Calculated properties

C6H8N3O5Re (space group P-1) by DD-r2SCANH => computed electronic band gap 5.9 eV
SrCaNI (space group P-3m1), P3m1-type order, 50% pairs of dissimilar atoms by PBEsol+D3 => computed electronic band gap 2.1 eV
MnCoPd2Ni2 (space group P2/m), +1.5% uniaxial strain along [010] by HISS (remark: doubtful: it relaxed to a cell whose proportions differ from the given one's by over 8%) => computed electronic band gap 0.0 eV
FeCo2Al3 (space group I4/mmm), I4/mmm order with 56% unlike pairs by HISS => computed electronic band gap 0.0 eV
orthorhombic AgCNS by DD-r2SCANH => computed electronic band gap 4.5 eV; vs lab value: AgCNS (C2/c): band gap = 3.4 eV (powder, nanostructure, diffuse reflectance)
SiC (space group P3m1) by EV93 => computed electronic band gap 1.9 eV; vs lab value: SiC (phase not stated): band gap = 3.05 eV (one of several polytypes)
Nb5Ni (space group P4/mmm) by hybrid DFT (HSE06) => computed electronic band gap 0.0 eV
CsCdCoH6 (space group P312), at 6 GPa by DD-r2SCANH (remark: doubtful: the k-points may have missed a band edge, or a crossing of bands) => computed electronic band gap 4.2 eV
C10H8As3O6V (space group C2) by DFT-LDA => computed electronic band gap 1.7 eV
N (space group Pa-3) by DFT-LDA => computed electronic band gap 7.0 eV; vs lab value: N2 (Pa-3): optical gap = 8.5 eV (film, 6 K, VUV absorption)
Mn5ZnGa4 (space group P4/mmm), +2.4% equibiaxial strain in (001), other strain components zero by DFT (r2SCAN) => computed electronic band gap 0.0 eV
Sr4MgTe5 (space group I4/mmm) by DD-r2SCANH => computed electronic band gap 2.7 eV
Pt5Ag (space group P4/mmm), (100) biaxial strain, ε = +0.8% by rSCAN => computed electronic band gap 0.0 eV
Li3AuTe2 (space group I4132) by DFT (PBEsol) => computed electronic band gap 1.4 eV
BaSrCa2P2O (space group I4mm) by DFT (PBEsol) => computed electronic band gap 0.7 eV
LiGaCl4 (space group I-4), pressurized to 2 GPa by DD-RSH-CAM => computed electronic band gap 8.2 eV
Na6AsPS8 (space group Pm), +2% strain applied along the [001] axis by PBEsol+D3(BJ) => computed electronic band gap 2.2 eV
LaPtPb2Si (space group I4mm), +2.4% strain applied along the [110] axis by LAK => computed electronic band gap 0.0 eV
WBO4 (space group I-4) by r2SCAN-L => computed electronic band gap 0.0 eV
AgHS (space group Pmc21) by PBEsol+D3(BJ) => computed electronic band gap 1.0 eV
Ag2SiS3 (space group P21/c) by DFT (r2SCAN) => computed electronic band gap 1.8 eV
GeSe2 (space group I-42d) by hybrid DFT (HSE06) => computed electronic band gap 2.6 eV; vs lab value: GeSe2 (amorphous): optical gap = 2.2 eV (optical absorption)
RuPt2Ni2Ga5 (space group P4mm), pressurized to 4 GPa by DFT (r2SCAN) => computed electronic band gap 0.0 eV
SnY4S7 (space group P-3m1) by r2SCAN+rVV10 => computed electronic band gap 1.7 eV